First-principles data

formula, symmetry, case, theory, remark, result, lab value
W-Co compound WCo2, "Fd-3m, #227", -, PBEsol+DMFT, -, largest paramagnetic-state d-shell local moment at long times 0.330 μ_B; instantaneous d-shell moment (maximum over sites) 1.516 μ_B; m*/m_band 1.435, -
anti-CdI2-type dititanium oxide, -, -, mBEEF, -, formation energy from the elements -1.94 eV/atom, -
CBr2OS, P21/c, -, vdW-DF2, -, formation energy from the elements -0.53 eV/atom, -
In2GaAlSb4 (indium gallium aluminum antimonide), "Amm2, #38", (001) plane strained biaxially by +0.5%, r2SCAN, -, softest optical mode frequency at q = 0 (negative if unstable) 35.89 cm^-1, -
Zr-Ag-Mg-Sn compound Zr2Ag2Mg3Sn, "Fmmm, #69", -, r2SCAN, -, density of electronic states g(E) within roughly 0.2 eV on either side of the Fermi level 0.567 states/eV per atom, -
NiAs-type SnPt, -, -, PBEsol, -, bulk modulus 147 GPa, -
CoGe2 (cobalt digermanide), "P42/mnm, #136", "ε_biax = +3% in the (001) plane, all other strains zero", r2SCAN, -, density of electronic states g(E) within roughly 0.2 eV on either side of the Fermi level 0.503 states/eV per atom; total energy per atom referenced to zero strain 25.03 meV atom⁻¹; half-trace of the in-plane stress tensor (compression negative) 7.522 GPa, -
W-Co-Ru-Pt compound W5CoRu5Pt, "Imm2, #44", in the unit cell of Nb5CoRu5Pt, LDA, -, theoretical energy band gap 0.00 eV, -
Cd2Ge3 (cadmium germanide), "C2/m, #12", -, optB86b-vdW, -, density of electronic states g(E) within roughly 0.2 eV on either side of the Fermi level 0.460 states/eV per atom, -
ZrSn2PtSe8, P2/m, -, optB88-vdW, -, theoretical smallest valence-to-conduction band gap at the same k-point 0.429 eV, -
YCoIn, C2/m, -, PET-OMat-S (machine-learned potential), -, G_VRH 33.71 GPa; isotropic Young's modulus in the Voigt–Reuss–Hill (VRH) scheme 87.68 GPa; Poisson's ratio (Hill) 0.300; longitudinal sound speed in the polycrystalline material 4.129 km s⁻¹; v_t (polycrystal) 2.205 km s⁻¹; elastic Debye temperature θ_D 265.9 K, -
CdNa2SiSe4, "I-42m, #121", -, MS0, -, formation energy from the elements -0.80 eV/atom, -
PtVSe2Te2, "P3m1, #156", -, rev-vdW-DF2, -, density of electronic states g(E) within roughly 0.2 eV on either side of the Fermi level 0.537 states/eV per atom; spin polarization P close to the Fermi level 68.32 %; maximum local spin moment 1.539 μ_B, -
C16H6F4N2O2, P21/c, at 4 GPa, HSE06+D3(BJ), doubtful: the cell isn't fully relaxed, theoretical energy band gap 1.63 eV, -
Zn3Mg3Se4Te2, "P3m1, #156", in the unit cell of Mg3Cd3Se4Te2, HSE06, -, theoretical energy band gap 1.45 eV, -
In8Rh4Pd2SrBa, "P2/m, #10", -, HISS+SOC, -, density of electronic states g(E) within roughly 0.4 eV on either side of the Fermi level 0.394 states/eV per atom, -
Sn2Hg2Se3Te, "Amm2, #38", -, r2SCAN+rVV10, -, theoretical energy band gap 0.00 eV, -
Ag15P4S16Cl3, "I-43d, #220", (110) plane strained biaxially by +1.5%, r2SCAN+D3(BJ), "doubtful: the cells may differ in a second way, such as a distortion that only some of them made, so their differences needn't come from the stated change", volume 21.2 A^3/atom, unstrained Ag15P4S16Cl3 (I-43d): volume = 21.49 Å³/atom (diffraction)
In4N2PAs, "Pmm2, #25", at 3 GPa, WC, -, theoretical energy band gap 0.00 eV, -
Pb2LaTaO6 (lead lanthanum tantalum oxide), "R-3, #148", -, PBEsol, -, average electron effective mass 0.46 m_0, -
Ga2Al3B3N8, P-6m2, -, HSEsol, -, theoretical smallest valence-to-conduction band gap at the same k-point 2.797 eV; median of the optical transition energies 8.794 eV, -
HgZn3Mg6S2Te8, "Cm, #8", (100) plane strained biaxially by -1%, PBEsol, -, volume 29.3 A^3/atom, -
ordered NaSe0.5S0.5, "P63mc, #186", -, r2SCAN, -, average electron effective mass 0.42 m_0, -
LaSeO, "Cmce, #64", -, MACE-MPA-0 (machine-learned potential), -, softest optical mode frequency at q = 0 (negative if unstable) 56.27 cm^-1, -
Ta-W-Co compound TaW2Co, "Fm-3m, #225", -, PET-OMat-S (machine-learned potential), not the ground state; without LO-TO splitting, top zone-centre optical mode 199 cm^-1, -
K2AgLaCl6 (potassium silver lanthanum chloride), "Fm-3m, #225", -, PBEsol, -, density 2.881 g/cc; avg. NN distance r_NN 2.884 Å; a-axis length 10.74 Å; average K-site bond length (12 nearest neighbors) 3.798 Å, -
MnP-type tungsten phosphide, -, -, r2SCAN, -, volume 14.5 A^3/atom, volume = 14.39 Å³/atom (diffraction)
Re3Ir, Pm-3m, -1% biaxial strain in the (001) plane, r2SCAN, -, density of electronic states g(E) within roughly 0.2 eV on either side of the Fermi level 0.699 states/eV per atom; mean Fermi velocity ⟨v_F⟩ 5.785 10⁵ m/s; total energy per atom referenced to zero strain 5.147 meV atom⁻¹; half-trace of the in-plane stress tensor (compression negative) -5.906 GPa, -
PdNiRb2Cs2Se4, "Pmm2, #25", -, PET-OMat-S (machine-learned potential), -, G_VRH 10.62 GPa; isotropic Young's modulus in the Voigt–Reuss–Hill (VRH) scheme 28.10 GPa; Poisson's ratio (Hill) 0.322; longitudinal sound speed in the polycrystalline material 2.885 km s⁻¹; v_t (polycrystal) 1.477 km s⁻¹; elastic Debye temperature θ_D 156.3 K, -
Zr-Co-Zn-Hg compound Zr3Co3Zn2Hg, "Amm2, #38", (001) plane strained biaxially by -3%, SevenNet-l3i5 (machine-learned potential), -, volume 16.0 A^3/atom, -
As2SSe2, "R-3m, #166", -, rev-vdW-DF2, -, bulk modulus 42 GPa, -
Co-Pt-Ni-Al compound CoPtNi2Al4, "P4mm, #99", -, r2SCAN, -, longitudinal sound speed in the polycrystalline material 5.906 km s⁻¹; v_t (polycrystal) 3.026 km s⁻¹; elastic Debye temperature θ_D 436.7 K, -